DFT results

We ran DFT-PBE on AgAsO3 (space group C2/c) (+5.4% shear strain between [100] and [010]) and found that its energy relative to the unstrained cell is 1.070 meV/atom and its shear stress is 0.401 GPa.

We ran DFT-HSE06 on pyrochlore La$_{2}$Zr$_{2}$O$_{7}$ and found that its calculated smallest direct gap is 5.532 eV.

When GaN (-2% uniaxial strain along [0001]) is calculated with DFT-PBEsol, the volume is 11.2 Å³/atom. Experiment gives unstrained GaN (P63mc) a volume of 11.52 Å³/atom (diffraction).

When Nb2GeAs (space group P63/mmc) is calculated with DFT-r2SCAN, the volume is 18.1 Å³/atom.

When AgAl (space group Pmmn, No. 59) (+2.4% biaxial strain in the (010) plane) is calculated with DFT-PBEsol (remark: doubtful: it includes the strain energy of another functional's geometry), the energy relative to the unstrained cell is 11.41 meV/atom.

We ran vdW-DF on MgAg2 (space group Fd-3m) and found that its Poisson's ratio (Hill average) is 0.344, its longitudinal speed of sound in a polycrystal is 3.756 km/s, its transverse speed of sound in a polycrystal is 1.833 km/s and its elastic Debye temperature is 222.4 K.

We ran HSE06@PBE on InGa$_{5}$P$_{3}$As$_{3}$ (space group P3m1, No. 156) and found that its calculated band gap is 1.20 eV.

When TiHfC$_{2}$ (space group P6$_{3}$mc, No. 186) is calculated with DFT (LDA), the hole mass (harmonic mean over directions) is 0.540 m_e.